Computed values

- B2 AuMn in Pm-3m, #221: LDA DOS near E_F (about ±0.4 eV) 0.639 states/eV per atom, maximum atom-resolved spin moment 3.532 Bohr magnetons; vs experiment: AuMn (body-centred tetragonal, c/a < 1, P4/mmm): ordered moment = 4.2 μB (for Mn)
- CrB-type CaSi in Cmcm, #63: PBE (remark: without LO-TO splitting) highest optical phonon frequency at Γ 369 cm^-1; vs experiment: CaSi (Cmcm): highest zone-centre phonon = 355.9 cm⁻¹ (film, micro-Raman at room temperature)
- HfPbNP, freestanding sheet, strained -1.5% along both in-plane axes: PBE mean NN distance 2.429 angstrom, geometric thickness (center to center of the outermost atoms) 4.471 angstrom, minimum first-shell coordination distance d_min of P 2.772 angstrom, longest P bond length in the first coordination shell 2.841 angstrom
- ZnMg2O3 in C2/m, #12, -1% isotropic strain within the (010) plane: PBE longest Zn bond length in the first coordination shell 2.167 angstrom, (010) out-of-plane strain 0.587 %
- TaLi5O5 in C2/m, #12: vdW-DF-cx computed band gap E_g 3.7 eV
- MnPtFe in Imm2, #44: PBE+rVV10L (remark: not the ground state) DOS near E_F (about ±0.2 eV) 0.784 states/eV per atom, mean magnitude of the group velocity on the Fermi surface 3.548 10⁵ m/s, degree of spin polarisation around E_F -24.04 %, maximum atom-resolved spin moment 3.413 Bohr magnetons
- PbBr2, freestanding sheet, strained +1.2% along both in-plane axes: MS2 conduction band minimum below the vacuum level 4.2 eV
- InPtRuSb in Cm, #8, ε_biax = +2.4% in the (001) plane, all other strains zero: r2SCAN DOS near E_F (about ±0.2 eV) 0.450 states/eV per atom, energy difference ΔE with respect to the unstrained lattice 20.70 meV/atom, average in-plane normal stress (+ tensile, − compressive) 6.667 GPa
- CrLi2O3 in Cc, #9: PBEsol (remark: doubtful: it includes the strain energy of another functional's geometry) E_form -2.1 eV atom⁻¹
- delta-HfN: RPBE average volume per atom 12 Å³/atom; vs experiment: volume = 11.53 Å³/atom (diffraction)
- V6Na3N11 in P4bm, #100, ε_[100] = -3%, uniaxial: r²SCAN+D3(BJ) computed direct band gap 1.458 eV
- ordered In0.8Ga0.2As in R3m, #160, constrained to the In4GaSb5 lattice: PBEsol mean NN distance 2.759 angstrom, mean bond length between the As site and its 4 nearest neighbours 2.790 angstrom
- NiFeSSe in Pmm2, #25: rev-vdW-DF2 longest Fe bond length in the first coordination shell 2.603 angstrom
- Si2CN4 in Aea2, #41, +1.2% isotropic strain within the (001) plane: GFN1-xTB (tight binding) energy difference ΔE with respect to the unstrained lattice 4.152 meV/atom, average in-plane normal stress (+ tensile, − compressive) 3.861 GPa
- 6H-SiC in P63mc, started as P63mc (form 2): PBE (remark: doubtful: it includes the strain energy of another functional's geometry) E_form -0.2 eV atom⁻¹; vs experiment: formation enthalpy = -65.2 kJ/mol (6H, 298 K)
- MgCdF4 in Cmmm, -3% biaxial strain in the (010) plane: LDA min. optical phonon freq. at Γ (imag. as negative) -92.64 cm^-1
- Co3RuGeSi3 in R3, #146: PBE DOS near E_F (about ±0.2 eV) 0.561 states/eV per atom, degree of spin polarisation around E_F -50.47 %, maximum atom-resolved spin moment 0.294 Bohr magnetons
- hexagonal-diamond Ge in P63/mmc, +1% uniaxial strain along [11-20]: PBEsol ⟨ε_⊥⟩ -0.197 %
- SnSi2 in P3m1, #156: PBE average volume per atom 25 Å³/atom
- GaIn2BiO6 in R3, #146: PBE min. optical phonon freq. at Γ (imag. as negative) 104.1 cm^-1
- ordered Sn0.125Ge0.625Si0.25 in P3m1, #156: GFN1-xTB (tight binding) DOS near E_F (about ±0.2 eV) 0.080 states/eV per atom
- AlTe, freestanding sheet: LAK VBM depth below vacuum 4.9 eV
- ordered Ge0.25Si0.75 in Cmcm, #63: GW (G₀W₀@PBEsol) computed band gap E_g 0.9 eV
- V2CO in P-6m2, #187: SevenNet-0 (machine-learned potential) (remark: without LO-TO splitting) highest optical phonon frequency at Γ 638 cm^-1
- Sn3Ge4Se4Te3 in R3m, #160, ε_biax = +2.4% in the (0001) plane, all other strains zero: rev-vdW-DF2 computed band gap E_g 0.3 eV
- rock-salt SnAs in Fm-3m, #225, at a pressure of 3 GPa: r2SCAN average volume per atom 23 Å³/atom
- LuYIn2O6 in Imm2: PBEsol E_form -2.5 eV atom⁻¹
- KSnAs in P63/mmc, on the lattice of KZnAs: PBEsol (remark: doubtful) DOS near E_F (about ±0.2 eV) 0.537 states/eV per atom
- AuScF4 in R-3m, #166: PBE theoretical density 6.270 g/cc, mean NN distance 2.183 angstrom, unit-cell edge length a 3.767 angstrom, unit-cell edge length c 20.56 angstrom, mean bond length between the Au site and its 8 nearest neighbours 2.685 angstrom
- Al2Y5LaO12 in Cm, #8, strained +2.25% in shear between [001] and [010]: PBEsol effective mass of electrons 0.50 m_e
- ScPO4 in I-4, #82: PBE shear modulus (VRH average) 15.31 GPa, Young's modulus (Voigt–Reuss–Hill average) 41.45 GPa, elastic stiffness constant C11 71.62 GPa, elastic stiffness constant C12 25.41 GPa, elastic stiffness constant C13 41.98 GPa
- AlPbSiH in P3m1, #156: vdW-DF-cx min. optical phonon freq. at Γ (imag. as negative) -26.42 cm^-1